DFT results

Crystal  Symmetry  System  Theory  Calculated smallest direct gap [eV]  measured
zinc-blende ZnS  F-43m  (110) surface, 7.6 Å film  LDA  2.406  bulk ZnS (zincblende, F-43m): band gap = 3.54 eV (300 K, direct)
monoclinic As2GaIn2P(010)  Cm  6.2 Å thick film  WC  0.874  -
tetragonal S2Sn  I-42d  -  HSEsol  2.608  S2Sn (P-3m1): smallest direct gap = 2.88 eV (optical measurement)
zincblende InP(110)  -  6.2 Å thick film  PBE0@PBE  2.426  bulk InP (F-43m): band gap = 1.34 eV (298 K)
orthorhombic AlAsGaP(010)  Pmc21  20.4 Å thick film  HSE06@PBE  1.949  -
AlN  Fm-3m  -  PBE  5.405  AlN (F-43m): smallest direct gap = 5.93 eV (film, spectroscopic ellipsometry)
wurtzite TeZn(10-10)  -  7.5 Å thick film  HSE06@PBE  2.543  TeZn (P63mc): band gap = 2.3 eV (nanostructure, micro-photoluminescence of single nanowires at room temperature)
trigonal BrPPt  P3m1  two-dimensional structure, 1 ML  optB88-vdW  2.116  -
HgS  P63mc  (10-10) surface, 7.4 Å film  HSE06  1.288  bulk HgS (hexagonal, P3121): band gap = 2.0 eV (300 K)
antimonselite (Sb2Se3)  -  two-dimensional structure, 2L  HSE06@PBE  1.381  bulk Sb2Se3 (orthorhombic, Pnma): smallest direct gap = 1.17 eV (298 K)
InAlSeTe  P3m1  -  PBE0@PBE  1.724  -
rhombohedral Bi2SeTe2  R3m  two-dimensional structure, 1 ML  RPBE+D3  1.330  bulk Bi2SeTe2 (R-3m): band gap = 0.3 eV